Q: What does PET-MAD-S 1.6 (machine-learned potential) give for the Hf-Ti-Zn compound HfTi₂Zn [P4/mmm, tetragonal]?
A: The bulk modulus is 104 GPa.

Q: What does HSE06 give for Tl2ZrF6 [P-3m1] (+1% biaxial strain in the (0001) plane)?
A: The calculated band gap is 6.08 eV.

Task: estimate the BEEF-vdW result for the Cu-Au-Ag compound Cu₂Au₂Ag [C2/c, monoclinic].
Answer: energy of formation 0.00 eV/atom

Task: estimate the PET-OMAD-S+D3(BJ) (machine-learned potential) result for As3 Sc1 Te6 [R3m, rhombohedral].
Answer: volume 25.8 Å³/atom

Q: What does r2SCAN give for NbNi5 [F-43m] (at 6 GPa)?
A: The lattice constant a is 6.476 Å, the density is 9.447 g/cm³ and the mean distance to the nearest neighbour is 2.414 Å.

Task: estimate the HSE06 result for InAl4AsSb4 [R3m] (remark: without LO-TO splitting).
Answer: top optical phonon 362 cm-1

Task: estimate the r2SCAN result for the gadolinium gallium oxide Gd₃GaO [Pm3̄m, cubic] (-3.6% uniaxial strain along [001]) (remark: not the ground state).
Answer: lowest optical phonon at the zone centre (negative if imaginary) 84.18 cm⁻¹

Task: estimate the r2SCAN+rVV10 result for LiRh2Si [Immm].
Answer: density of states within about 0.4 eV of the Fermi level 0.230 states/eV per atom

Q: What does PBEsol give for Ca2 S2 Se2 Si1 [Cc, monoclinic]?
A: The mean electron mass is 0.60 m_e.

Q: What does PBEsol give for the Pd-In compound Pd₃In [Pm3̄m, cubic] (-1.5% biaxial strain in the (111) plane)?
A: The volume is 15.4 Å³/atom.

Q: What does HSE06 give for the Ba-Mg-Au compound BaMg₂Au [Cmcm, orthorhombic]?
A: The calculated band gap is 0.00 eV.

Task: estimate the LDA+SOC result for β-HgS (+3% biaxial strain in the (001) plane, other dimensions held) (remark: doubtful: so small a gap may close between the k-points).
Answer: calculated band gap 0.03 eV
In experiments on HgS (F-43m), the optical gap is 0.54 eV (film, absorption edge from transmission and reflection).

Task: estimate the PBEsol result for the Hf-Ni-Al compound HfNi₅Al₄ [P4/mmm, tetragonal].
Answer: bulk modulus 169 GPa

Task: estimate the HSE06 result for L11 PdAg [R3̄m, rhombohedral].
Answer: density of states within about 0.4 eV of the Fermi level 0.257 states/eV per atom and highest zone-centre vibration of the computed cell 178.4 cm⁻¹

Q: What does PET-OMat-S (machine-learned potential) give for the Zr-Ta-W compound Zr₈TaW [P1̄, triclinic]?
A: The energy of formation is 0.08 eV/atom.

Task: estimate the PBEsol result for the sodium indium gallium iodide NaIn₂GaI₄ [P2/m, monoclinic] (+1.5% uniaxial strain along [001]).
Answer: lowest optical phonon at the zone centre (negative if imaginary) 21.50 cm⁻¹